crystal	symmetry	system	functional	volume [Å³/atom]	experiment
CeSi2	P6/mmm	-	r²SCAN	20.1	-
trigonal MnGeTeO6	P312, #149	-	r2SCAN+U	11.3	-
monoclinic KLa4In2N3	P2_1/m, #11	-	r²SCAN	25.0	-
monoclinic Zn2WO4	C2/c, #15	-	r2SCAN+U	13.4	-
orthorhombic CsMgAlH6	Imma, #74	-	r²SCAN	12.7	-
tetragonal Co2Pt2N	I4/mmm, #139	-	r²SCAN	11.9	-
hexagonal Ti48Si15I	P-6m2, #187	spin polarisation off	r²SCAN	15.6	-
Na4Li2(O2)(SO4)2	I4/mmm	-	r²SCAN	11.7	-
triclinic CsTl3Zn2B4O10	P-1, #2	-	r²SCAN	16.0	-
trigonal Hf2Cd2N	P-3m1, #164	-	LDA	16.7	-
monoclinic Ba2SrIrO6	C2/m, #12	-	r²SCAN	15.7	Ba2SrIrO6 (R-3m): volume 15.63 Å³/atom (298 K, diffraction)
tetragonal WO3	P4/ncc	-	r²SCAN	13.5	volume 13.74 Å³/atom (diffraction)
monoclinic Si2O(BO3)2	Cm, #8	-	r2SCAN+rVV10	16.3	-
CaHg2Cd2O4(OH)F	C2/m	-	r2SCAN+rVV10	14.2	-
triclinic Mo7Si16AsO48	P1, #1	-	HSE06	12.0	-
CaNi5Pt42	C2/m	-	r²SCAN	15.1	-
tetragonal ThZnAsN	P4/nmm, #129	-	r2SCANh	18.9	-
orthorhombic AgCd2As6	I2_12_12_1, #24	-	r²SCAN	24.9	-
monoclinic ZnSc4In2SnS12	P2_1, #4	-	r²SCAN	25.0	-
Zr2GeSiSe2	P-4m2	-	PBEsol	18.3	-
trigonal Sc2Ta3Hg2GaB10	P3m1, #156	-	r²SCAN	11.5	-
Pd3Bi2S2	I213	-	r²SCAN	21.1	-
tetragonal GaAl6Sb7	I-4m2, #119	-	r2SCAN+rVV10	29.1	-
tetragonal KInSe2	I4/mcm, #140	-	r²SCAN	28.8	KInSe2 (C2/c): volume 31.17 Å³/atom (diffraction)